{"compound": "2H-silicon carbide", "system": "at 5 GPa", "method": "GW (G0W0@PBE)", "calculated Eg [eV]": 3.11, "experimental value": "SiC (2H, P63mc) at ambient pressure: band gap = 3.3 eV (indirect)"}
{"compound": "NbRu2Ir", "space_group": "P4/mmm, tetragonal", "method": "LDA", "density of states within about 0.2 eV of the Fermi energy [states/eV per atom]": 0.891, "average band velocity magnitude at EF [10⁵ m/s]": 4.954}
{"compound": "wurtzite boron phosphide", "space_group": "P63mc, hexagonal", "system": "at 16 GPa", "method": "GGA-PBEsol", "relative volume variation [%]": -7.771}
{"compound": "NaIn2", "space_group": "Fd-3m, cubic", "method": "GGA-PBEsol", "electrical resistivity at 300 K [uOhm cm]": 27.5}
{"compound": "B1 rubidium bromide", "method": "revPBE", "volume per atom [Å³ per atom]": 44.5, "experimental value": "volume = 40.65 Å³/atom (diffraction)"}
{"compound": "ferroelectric lithium niobate", "space_group": "R3c, rhombohedral", "system": "at 16 GPa", "method": "GGA-PBEsol", "lattice parameter a [Å]": 4.938, "unit-cell edge length c [Å]": 13.39, "ρ [g/cm³]": 5.208, "average nearest-neighbor distance ⟨dNN⟩ [Å]": 1.877, "distance from lithium to the closest atom in its first coordination shell [Å]": 1.913, "longest Li bond length in the first coordination shell [Å]": 2.121, "experimental value": "LiNbO3 (R3c) at ambient pressure: a = 5.15, c = 13.864 Å (single crystal, 298 K, congruent composition); LiNbO3 (trigonal, R3c) at ambient pressure: density = 4.64 g/cm³ (X-ray density)"}
{"compound": "rock-salt quicklime", "method": "GGA-PBEsol", "bulk modulus [GPa]": 116, "experimental value": "bulk modulus = 114 GPa"}
{"compound": "rubidium superoxide (RbO2)", "space_group": "I4/mmm, tetragonal", "method": "GGA-PBEsol", "bulk modulus [GPa]": 25}
{"compound": "CaCd2As2", "space_group": "P-3m1", "method": "r²SCAN", "calculated Eg [eV]": 0.75}
{"compound": "C15 YPt2", "method": "LDA", "volume per atom [Å³ per atom]": 17.8, "experimental value": "volume = 18.22 Å³/atom (diffraction)"}
{"compound": "rock-salt BaO", "space_group": "Fm-3m", "method": "HSE", "calculated Eg [eV]": 3.25, "experimental value": "band gap = 3.95 eV"}
{"compound": "aluminum (Al)", "space_group": "I41/amd, tetragonal", "method": "r²SCAN", "density of states within about 0.2 eV of the Fermi energy [states/eV per atom]": 0.462, "average band velocity magnitude at EF [10⁵ m/s]": 14.62}
{"compound": "CsCl-type CaPd", "method": "GGA-PBEsol", "electron-phonon coupling strength λ": 0.142, "electronic MFP λe (T = 300 K) [nm]": 21.37}
{"compound": "rock-salt PbSe", "space_group": "Fm-3m", "method": "GFN1-xTB (tight binding)", "bulk modulus [GPa]": 97, "experimental value": "bulk modulus = 47.7 GPa (cubic, from single-crystal elastic constants)"}
{"compound": "B2NAs", "space_group": "P-4m2, tetragonal", "system": "+1.5% uniaxial strain along [110]", "method": "r²SCAN", "remark": "doubtful: the gap is so narrow that the bands may be crossed or inverted", "calculated Eg [eV]": 0.09}
{"compound": "TaNb2CN2", "space_group": "P3m1, trigonal", "method": "GGA-PBEsol", "ρ0λ within the basal plane [10⁻¹⁶ Ω m²]": 10.95, "(ρλ)_c [10⁻¹⁶ Ω m²]": 34.75, "Poisson's ratio (Voigt–Reuss–Hill average)": 0.237, "polycrystalline longitudinal sound velocity [km/s]": 7.625, "S-wave velocity of the polycrystalline material [km/s]": 4.476, "Debye temperature from elastic constants [K]": 667.5}